Calculated properties

ZrPt6Ag in P4/mmm by LDA -> density of states within about 0.4 eV of the Fermi level 0.748 states/eV per atom
Ca2Pt2In3Sn in Cm by r²SCAN -> energy of formation -0.82 eV/atom
Fe4Pt3Ni in P4/mmm, (110) surface, 3.8 Å film by LDA -> density of states within about 0.2 eV of the Fermi level 1.023 states/eV per atom, spin polarisation near the Fermi level -56.92 %, largest spin moment on one atom 3.110 μB
In6AlGa3P4As6 in Pm by MACE-MPA-0 (machine-learned potential) -> shear modulus (Hill average) 25.88 GPa, Young's modulus (Hill average) 67.86 GPa, highest zone-centre vibration of the computed cell 344.4 cm⁻¹, energy of mixing from In3Ga2P2As3 and In3Al2P2As3 in the R3m structure -1.814 meV/atom, Poisson's ratio (Hill average) 0.311, Vickers hardness (empirical estimate) 3.907 GPa
InBi in Pmmn, (010) surface plane, 14.1 Å thick film by LDA (remark: doubtful: it includes the strain energy of another functional's geometry) -> surface energy 0.55 J/m2
Ti3Se4 in P6_3/m, Mo_Ti center, 1/12 substitution by HSE06 (remark: doubtful: it includes the strain energy of another functional's geometry) -> substitution energy 1.90 eV
Ca3MnN3 in Cmcm by HSE06 -> lattice constant a 8.359 Å, lattice constant b 10.21 Å, lattice constant c 5.004 Å
SeS2 in P1, Te substituting for Se (site 1 of 2), 1 in 12 by TM (remark: doubtful: it includes the strain energy of another functional's geometry) -> substitution energy -0.09 eV
VSbO5 in C2/c, Sn_Sb center, 1/4 substitution by LDA (remark: doubtful: it includes the strain energy of another functional's geometry) -> substitution energy 0.61 eV
La4Co3NiO10 in P-1 by MACE-MPA-0 (machine-learned potential) -> shear modulus (Hill average) 35.14 GPa, Young's modulus (Hill average) 95.03 GPa, highest zone-centre vibration of the computed cell 538.1 cm⁻¹, energy of mixing from La2Ni2O5 and La2Co2O5 in the C2/c structure -3.735 meV/atom, Poisson's ratio (Hill average) 0.352, longitudinal speed of sound in a polycrystal 4.872 km/s
Fe5Ir in P4/mmm by HSE06 -> calculated band gap 0.00 eV
ZrSc3Co8Al4 in Pm-3m by HSE06 (remark: doubtful) -> net moment 0.58 μB/atom
Cs2Pd3S4 in Fmmm, (110) surface plane, 5.4 Å thick film by r²SCAN -> mean distance to the nearest neighbour 2.539 Å, distance between the film's outermost nuclei 5.746 Å, shortest distance between two atoms 2.232 Å
WMoS2Se2 in Pmc2_1 by HSE06+D3(BJ) -> calculated smallest direct gap 1.862 eV, hole mass (harmonic mean over directions) 0.766 m_e; vs experiment: WMoS2Se2 (alloy, P63/mmc): optical gap = 1.74 eV (nanostructure, UV-Vis absorbance)
La2AsSe in P4/mmm, (110) surface plane, 15.2 Å thick film by optB88-vdW (remark: doubtful) -> density of states within about 0.2 eV of the Fermi level 0.389 states/eV per atom
HfTa4C4 in I4/m by PET-OMAD-S (machine-learned potential) -> elastic constant C44 99.55 GPa, highest zone-centre vibration of the computed cell 677.0 cm⁻¹, Poisson's ratio (Hill average) 0.263, longitudinal speed of sound in a polycrystal 5.415 km/s, transverse speed of sound in a polycrystal 3.072 km/s, elastic Debye temperature 441.1 K
SrSi2-type BaSi2, neutral K_i center, 24-atom supercell, Si-rich conditions by SG4 -> defect formation energy 4.57 eV
K2Sb2STe3 in P1 by PET-OMat-S (machine-learned potential) -> bulk modulus 11 GPa
CaAg2S2 in P-3m1, (11-20) surface, 10.3 Å film by HSE06 -> calculated band gap 1.94 eV
Mg2PdAu8 in C2/m, (001) surface plane, 6.2 Å thick film by r²SCAN+rVV10 -> density of states within about 0.2 eV of the Fermi level 0.338 states/eV per atom
BiMnO3 in Pnma, (100) surface, 8.4 Å film by CHGNet 0.3.0 (machine-learned potential) -> surface energy 0.31 J/m2
Ti8In2N4SeS in Imm2 by PET-OMAD-S (machine-learned potential) -> transverse speed of sound in a polycrystal 3.821 km/s, elastic Debye temperature 534.3 K
tetragonal Cu2CdGeSe4 by PBEsol -> calculated gap between filled and empty levels 0.016 eV
Hg3TeSe2 in Cmc2_1 by Stillinger-Weber (force field) -> elastic Debye temperature 155.5 K